C24H12Br2O6 (P-1): theory against experiment

Volume. Calculations give 11.07 Å³/atom with r2SCAN+rVV10. Measurements give 11.56 Å³/atom (200 K, diffraction).